Simulation summary

- (10-10) ZrMn2 Laves phase surface, 8.4 Å film: GGA-PBEsol density of states within about 0.2 eV of the Fermi energy 1.248 states/eV per atom, DOS spin polarization near E_F 10.11 %, maximum local spin moment 3.010 μB
- (110) Fe3Ni2 surface [C2/m], 7.5 Å film: GGA-PBEsol theoretical band gap E_g 0.0 eV
- HgMnO3 [Pm-3m]: SevenNet-0 (machine-learned potential) cell volume per atom 11 A^3/atom
- (11-20) ScCuS2 surface [P3m1], 7.4 Å film: HSEsol valence band maximum below the vacuum level 5.7 eV
- (11-20) Tl2CO surface [P3m1], 7.7 Å film: DFT-LDA (remark: doubtful: it includes the strain energy of another functional's geometry) surface energy γ 0.8 J m-2
- beta-TeO3, nitrogen at the oxygen position, 1 in 24: GGA-PBE (remark: doubtful) maximum local spin moment 0.606 μB
- Si7C [P-43m], phosphorus at the carbon position, 1 in 4: GGA-PBE (remark: doubtful) density of states within about 0.4 eV of the Fermi energy 0.117 states/eV per atom
- TaVWSi6 [I4mm]: MACE-MPA-0 (machine-learned potential) min. optical phonon freq. at Γ (imag. as negative) 95.94 cm^-1
- Ta2VB6 [R-3m], molybdenum at the vanadium position, 1 in 4: AM05 (remark: doubtful: it includes the strain energy of another functional's geometry) substitution energy E_sub 1.3 eV
- V12SnGeSi2 [Fm-3]: GGA-PBE (remark: doubtful) density of states within about 0.4 eV of the Fermi energy 1.125 states/eV per atom
- rock-salt CaTe: LAK theoretical band gap E_g 2.0 eV [observed: optical gap 4.1 eV]
- VTeSe [P3m1], freestanding sheet, 3 layers: DFT-LDA density of states within about 0.2 eV of the Fermi energy 0.830 states/eV per atom, DOS spin polarization near E_F -1.97 %, maximum local spin moment 0.538 μB